Pt3 Ti5 (space group P6_3/mcm) was studied in r²SCAN, where its volume equals 16.3 Å³ per atom.
pyrochlore Y2Ti2O7 was studied in r²SCAN+rVV10, where its volume equals 11.6 Å³ per atom. As measured, it has a volume of 11.70 Å³/atom (293 K, diffraction).
Within r²SCAN, AlBN2 (space group I-42d) is found to have a volume of 8.0 Å³ per atom.
Within r²SCAN, Cs1 Nb3 Se3 (space group P2_1/m) is found to have a volume of 27.9 Å³ per atom.
alpha-GeTe (space group R3m) was studied in r²SCAN+rVV10, where its volume equals 27.2 Å³ per atom. In the lab, GeTe (Fm-3m) shows a volume of 27.27 Å³/atom (diffraction).
Cs1 H1 Si8 (space group P2_1/m) was studied in r²SCAN, where its volume equals 21.5 Å³ per atom.
Cd2 Sb2 Sr1 (space group Pnma) was studied in r²SCAN+rVV10, where its volume equals 30.0 Å³ per atom. Experiment gives Cd2 Sb2 Sr1 (P-3m1) a volume of 30.04 Å³/atom (diffraction).
Within r²SCAN, Ge1 Mg2 Te4 (space group I-42m) is found to have a volume of 35.3 Å³ per atom.
Within r²SCAN, Al1 Be2 O6 V1 (space group Cm) is found to have a volume of 8.5 Å³ per atom.
Within r²SCANh, B2 Mg1 O6 Tc1 (space group R-3) is found to have a volume of 9.3 Å³ per atom.
Ge31 Si1 (space group P-42m) was studied in r²SCAN, where its volume equals 22.7 Å³ per atom.
La1 O6 Rh3 (space group Cmcm) was studied in r²SCAN, where its volume equals 13.4 Å³ per atom.
Within optB86b-vdW, B1 S1 (space group P2/m) is found to have a volume of 14.3 Å³ per atom.
Within r²SCAN, B32 LiZn is found to have a volume of 14.2 Å³ per atom. As measured, it has a volume of 15.14 Å³/atom (diffraction).
ordered Sn0.25Ge0.25Si0.5 (space group I2_12_12_1) was studied in r²SCAN, where its volume equals 24.0 Å³ per atom.
Mn2 Si2 Y1 (space group I4/mmm) was studied in r²SCAN, where its volume equals 15.8 Å³ per atom.
As1 Se3 Si1 (space group R-3) was studied in HSE06+D3, where its volume equals 23.6 Å³ per atom.
Within HSE06+D3, P1 Sn1 Te3 (space group R-3) is found to have a volume of 30.6 Å³ per atom.
Within r²SCAN, Nb2 Re1 Ru1 (space group Fm-3m) is found to have a volume of 16.0 Å³ per atom.
Within r²SCAN, Au3 Ba1 Sr1 (space group Cmcm) is found to have a volume of 29.0 Å³ per atom.
Hg1 Sn6 (space group Cmcm) was studied in r²SCAN+rVV10, where its volume equals 32.2 Å³ per atom.
Al8 Sb6 Si1 Te1 (space group F-43m) was studied in r²SCAN, where its volume equals 28.7 Å³ per atom.
Within r²SCAN+rVV10, Pt1 S1 Se1 (space group F-43m) is found to have a volume of 21.9 Å³ per atom.
Pt1 Te2 Y2 (space group R-3m) was studied in r²SCAN, where its volume equals 32.3 Å³ per atom.
Within r²SCAN, Hf4 Ni1 Si1 (space group P4/mcc) is found to have a volume of 18.2 Å³ per atom.
Cs2 F4 O2 W1 (space group C2/c) was studied in r²SCAN, where its volume equals 19.2 Å³ per atom.
Within r²SCAN, Al1 As1 Mn1 Se1 (space group Pmm2) is found to have a volume of 23.8 Å³ per atom.
Within r²SCAN, Ge1 La1 O6 Sb1 (space group P312) is found to have a volume of 13.3 Å³ per atom.
Within r²SCAN, ScTi3C4 (space group Cmmm) is found to have a volume of 10.7 Å³ per atom.
Ga1 Pt2 Se2 (space group P6_3/mmc) was studied in rev-vdW-DF2, where its volume equals 19.0 Å³ per atom.
Mg1 N2 Si1 (space group Pmc2_1) was studied in r²SCAN, where its volume equals 10.6 Å³ per atom.
TiMoC2 (space group I41/amd) was studied in r²SCAN, where its volume equals 10.2 Å³ per atom.